Calculated properties

| Formula | Symmetry | Method | Remark | Energy of formation [eV/atom] | experimental value |
|---|---|---|---|---|---|
| rhombohedral SnSc2C | R-3m | DFT (LDA) | doubtful: it includes the strain energy of another functional's geometry | -0.74 | - |
| orthorhombic PtCu3 | Pmm2 | DFT-PBEsol | - | -0.09 | PtCu3 (Pm-3m): formation enthalpy = -43.19 kJ/mol (powder, direct synthesis calorimetry) |
| tetragonal K2RbOCl | P4/mbm | DFT-PBEsol | - | -1.41 | - |
| Rh3P3I5Cl | P31m | vdW-DF2 | - | -0.50 | - |
| monoclinic GeSSe | Cc | MS1 | - | -0.31 | - |
| tetragonal Ni3CaB | P4mm | DFT (r2SCAN) | - | -0.20 | - |
| tetragonal PdSi2 | I4/mcm | SevenNet-0 (machine-learned potential) | - | -0.18 | - |
| cubic CuAuLa2 | Fm-3m | DFT (r2SCAN) | - | -0.47 | - |
| rhombohedral Zn3Hg4Se2Te5 | R3m | BEEF-vdW | - | -0.23 | - |
| tetragonal CdMg2BeTe4 | P-42m | DFT (r2SCAN) | - | -0.75 | - |
| In3Ga3P5Bi | Cm | DFT (r2SCAN) | - | -0.30 | - |
| monoclinic GaSeI | C2/m | DFT (LDA) | doubtful: it includes the strain energy of another functional's geometry | -0.63 | - |
| monoclinic Al4SiGe3P4 | Cm | DFT (r2SCAN) | - | -0.42 | - |
| monoclinic zinc metagermanate | C2/m | DFT (r2SCAN) | - | -1.70 | - |
| monoclinic Ga4InAsN3Sb | Cm | r2SCAN+SOC | doubtful: it includes the strain energy of another functional's geometry | -0.13 | - |
| tetragonal CsFr2H3 | I4/mmm | PET-MAD-S 1.6 (machine-learned potential) | - | -0.15 | - |
| monoclinic CaSrBa2Se4 | P2/m | r2SCAN+D3(BJ) | doubtful: it includes the strain energy of another functional's geometry | -2.35 | - |
| CsRbBr2 | P4/mmm | r2SCAN+D4 | doubtful: it includes the strain energy of another functional's geometry | -2.13 | - |
| orthorhombic ZnRh2Ta | Pmmm | DFT-PBEsol | - | -0.54 | - |
| HfAl2 | Cmmm | DFT (r2SCAN) | - | -0.47 | - |
| monoclinic tantalum diphosphide | C2/m | hybrid DFT (HSE06) | - | -0.82 | - |
| tetragonal RhFe2Mo | I4/mmm | DFT (LDA) | doubtful: it includes the strain energy of another functional's geometry | -0.05 | - |
| tetragonal HfLaMg6 | P4/mmm | hybrid DFT (HSE06) | doubtful: it includes the strain energy of another functional's geometry | 0.03 | - |
| tetragonal AuSbSn | P4/nmm | hybrid DFT (HSE06) | - | 0.12 | - |